- tetragonal diiron boride (I4/mcm): PBE spin moment of Fe 1.88 μB; vs experiment: ordered moment = 1.9 μB (tetragonal CuAl2-type, for Fe)
- Tb3Fe5O12 (Ia-3d): LDA (remark: 4f moments left out) spin moment of Fe 3.20 μB
- FePS3 (iron phosphorus trisulfide) (C2/m): PBEsol spin moment of Fe 0.00 μB; vs experiment: ordered moment = 4.52 μB (monoclinic layered, single crystal, for Fe, 2 K, single-crystal neutron diffraction)
- LiFePO4 (Pnma): LDA spin moment of Fe 3.22 μB; vs experiment: ordered moment = 4.09 μB (for Fe)
- Fe2(SeO3)3 (P63/m): PBE0 spin moment of Fe 3.99 μB
- DyFeO3 orthoferrite: r2SCAN+D3 (remark: 4f moments left out) spin moment of Fe 3.79 μB
- inverse Heusler Fe2CoSi (F-43m): PBEsol spin moment of Fe 2.59 μB, spin moment of Co 1.04 μB
- Bi2Fe4O9 (Pbam): r2SCAN spin moment of Fe 3.82 μB, spin moment of O 0.20 μB; vs experiment: ordered moment = 3.52 μB (single crystal, for Fe, 15 K, single-crystal neutron diffraction)